Simulation summary

r²SCAN+rVV10 predicts that ZnIn2SeS3 (P1, triclinic) (at 600 kelvin) has a lattice thermal conductivity (a) of 2.8 W/(m K), a lattice thermal conductivity (b) of 2.8 W/(m K) and a lattice thermal conductivity (c) of 3.3 W/(m K). r²SCAN gives Ca6ZrO8 (Fm-3m, cubic) (at 600 kelvin) a lattice thermal conductivity of 3.8 W/(m K), an isotopically pure lattice thermal conductivity of 3.8 W/(m K), a lattice thermal conductivity in 100 nm grains of 2.9 W/(m K), a lattice thermal diffusivity of 1.4 mm²/s, an isochoric heat capacity of 2.72 MJ/(m³ K) and a heat capacity weighted anharmonic linewidth percent of frequency of 4.7. r²SCAN gives inverse spinel zinc orthostannate (Imma, orthorhombic) (at 300 kelvin) a lattice thermal conductivity of 13 W/(m K), an isotopically pure lattice thermal conductivity of 13 W/(m K), a lattice thermal conductivity in 100 nm grains of 6.2 W/(m K), a lattice thermal diffusivity of 4.5 mm²/s, an isochoric heat capacity of 2.82 MJ/(m³ K) and a heat capacity weighted anharmonic linewidth percent of frequency of 2.2. r²SCAN gives CeHf7O16 (P1, triclinic) (at 600 kelvin) a lattice thermal conductivity (a) of 3.4 W/(m K), a lattice thermal conductivity (b) of 3.5 W/(m K) and a lattice thermal conductivity (c) of 3.3 W/(m K). r²SCAN+rVV10 gives MgCdSe2 (Pc) (at 300 K) a lattice thermal conductivity (a) of 3.9 W/(m K), a lattice thermal conductivity (b) of 2.2 W/(m K) and a lattice thermal conductivity (c) of 2.9 W/(m K). r²SCAN predicts that Nd3AgSiS7 (P63, hexagonal) (at 600 kelvin) has a lattice thermal conductivity of 1.2 W/(m K), an isotopically pure lattice thermal conductivity of 1.3 W/(m K), a lattice thermal conductivity in 100 nm grains of 1.1 W/(m K), a lattice thermal diffusivity of 0.69 mm²/s, an isochoric heat capacity of 1.82 MJ/(m³ K) and a heat capacity weighted anharmonic linewidth percent of frequency of 4.0. r²SCAN predicts that Cu2CoSnS4 (I-42m) (at 300 K) has a lattice thermal conductivity (a) of 10 W/(m K), a lattice thermal conductivity (b) of 10 W/(m K) and a lattice thermal conductivity (c) of 9.6 W/(m K). Experiment gives it a thermal conductivity of 4.2 W/(m K) (polycrystal, 97% dense, 298 K, laser flash with Dulong-Petit heat capacity). r²SCAN predicts that K2Mg2Si2O7 (P-31m) (at 600 K) has a lattice thermal conductivity of 3.7 W/(m K), an isotopically pure lattice thermal conductivity of 3.8 W/(m K), a lattice thermal conductivity in 100 nm grains of 3.3 W/(m K), a lattice thermal diffusivity of 1.1 mm²/s, an isochoric heat capacity of 3.28 MJ/(m³ K) and a heat capacity weighted anharmonic linewidth percent of frequency of 3.4. r²SCAN+rVV10 gives BaSrMgP2 (Cmc21) (at 600 K) a lattice thermal conductivity (a) of 2.2 W/(m K), a lattice thermal conductivity (b) of 1.2 W/(m K) and a lattice thermal conductivity (c) of 1.5 W/(m K). r²SCAN predicts that Zr2FePdBi2 (I-42d, tetragonal) (at 300 kelvin) has a lattice thermal conductivity (a) of 6.5 W/(m K), a lattice thermal conductivity (b) of 6.5 W/(m K) and a lattice thermal conductivity (c) of 6.4 W/(m K). r²SCAN predicts that AgMn2InS4 (I-42m, tetragonal) (at 300 kelvin) has a lattice thermal conductivity of 2.3 W/(m K), an isotopically pure lattice thermal conductivity of 2.3 W/(m K), a lattice thermal conductivity in 100 nm grains of 1.6 W/(m K), a lattice thermal diffusivity of 1.4 mm²/s, an isochoric heat capacity of 1.66 MJ/(m³ K) and a heat capacity weighted anharmonic linewidth percent of frequency of 1.9. r²SCAN gives neodymium vanadate (I41/amd, tetragonal) (at 300 kelvin) a lattice thermal conductivity of 9.2 W/(m K), an isotopically pure lattice thermal conductivity of 9.3 W/(m K), a lattice thermal conductivity in 100 nm grains of 6.0 W/(m K), a lattice thermal diffusivity of 4.3 mm²/s, an isochoric heat capacity of 2.13 MJ/(m³ K) and a heat capacity weighted anharmonic linewidth percent of frequency of 1.9. r²SCAN gives beta-strontium uranate (at 300 kelvin) a lattice thermal conductivity of 2.1 W/(m K), an isotopically pure lattice thermal conductivity of 2.1 W/(m K), a lattice thermal conductivity in 100 nm grains of 1.9 W/(m K), a lattice thermal diffusivity of 0.92 mm²/s, an isochoric heat capacity of 2.29 MJ/(m³ K) and a heat capacity weighted anharmonic linewidth percent of frequency of 4.1. r²SCAN gives Gd2HfO5 (Pnma, orthorhombic) (at 300 kelvin) a lattice thermal conductivity (a) of 4.4 W/(m K), a lattice thermal conductivity (b) of 9.1 W/(m K) and a lattice thermal conductivity (c) of 4.7 W/(m K). r²SCAN+rVV10 predicts that K2SnAs2S6 (P-3, trigonal) (at 300 kelvin) has a lattice thermal conductivity (a) of 2.0 W/(m K), a lattice thermal conductivity (b) of 2.0 W/(m K) and a lattice thermal conductivity (c) of 0.81 W/(m K). r²SCAN+rVV10 predicts that KAuSe2 (P4/mbm, tetragonal) (at 300 kelvin) has a lattice thermal conductivity (a) of 0.83 W/(m K), a lattice thermal conductivity (b) of 0.83 W/(m K) and a lattice thermal conductivity (c) of 7.7 W/(m K).